* AgGaAl5 [P4/mmm]: DFT (r2SCAN) volume 18 Å3/atom
* CsRb3I8 [Cm]: optPBE-vdW volume 53 Å3/atom
* CaYPd6Au4 [Immm]: MS-PBEl volume 19 Å3/atom
* Cd3Zn4Se7 [R3m], -2% equibiaxial strain in (0001): MACE-MPA-0+D3(BJ) (machine-learned potential) volume 25 Å3/atom
* TiInSb [P4/nmm]: OFR2 volume 21 Å3/atom
* Ir3Pd [R-3m]: MACE-MPA-0 (machine-learned potential) volume 15 Å3/atom
* ScInN2 [P-4m2], -0.75% strain applied along the [001] axis: DFT (r2SCAN) volume 15 Å3/atom
* Ba4MgS5 [R-3m]: hybrid DFT (HSE06) volume 29 Å3/atom
* Bi2AsSe [C2/m]: hybrid DFT (HSE06) volume 27 Å3/atom
* chalcopyrite copper indium diselenide [I-42d], +2.4% equibiaxial strain in (110): PET-OMat-S (machine-learned potential) volume 26 Å3/atom; vs lab value: unstrained CuInSe2 (I-42d): volume 24.30 Å³/atom (293 K, diffraction)
* MgCu2SiSe4 [I-42m]: BEEF-vdW volume 23 Å3/atom; vs lab value: MgCu2SiSe4 (Pmn21): volume 21.98 Å³/atom (293 K, diffraction)
* CdPbS2 [P4/mmm]: MS-PBEl volume 24 Å3/atom
* beta-NiMn, +4.5% strain applied along the [111] axis: HISS volume 13 Å3/atom; vs lab value: unstrained NiMn (Pm-3m): volume 13.23 Å³/atom (diffraction)
* Mg2GeSi [Amm2]: PET-OMat-S (machine-learned potential) volume 20 Å3/atom
* Hf2ZrTiO8 [Imm2]: CHGNet 0.3.0 (machine-learned potential) volume 12 Å3/atom
* Zr3SSeTe4 [P3m1], +2% biaxial strain in the (0001) plane: DFT (LDA) volume 27 Å3/atom
* InAsS4 [I-4]: PET-MAD-S 1.6+D3(BJ) (machine-learned potential) volume 26 Å3/atom
* L12 Ni3Co [Pm-3m]: hybrid DFT (HSE06) volume 11 Å3/atom
* Mg2SbH [P4/nmm]: PET-MAD-S 1.6 (machine-learned potential) volume 18 Å3/atom
* Rb4AuBr3 [Cmmm]: r2SCAN+D4 volume 41 Å3/atom
* Cs2LiAlCl6 [Fm-3m], +1.5% equibiaxial strain in (111): vdW-DF-cx volume 25 Å3/atom
* LuAgOSe [P4/nmm]: hybrid DFT (HSE06) volume 18 Å3/atom
* In5N2PSbAs [Cm]: DFT (PBEsol) volume 23 Å3/atom
* titanium disilicide (TiSi2) [P21/m]: DFT (PBEsol) volume 14 Å3/atom; vs lab value: TiSi2 (Fddd): volume 14.14 Å³/atom (diffraction)